How well do first-principles methods describe LaNb7O19 (P321)?

Volume. In the lab it is 12.58 Å³/atom (diffraction). Calculations give 12.51 Å³/atom with r2SCANh, 12.47 Å³/atom with HSE, 12.52 Å³/atom with r2SCAN+rVV10 and 12.62 Å³/atom with r²SCAN.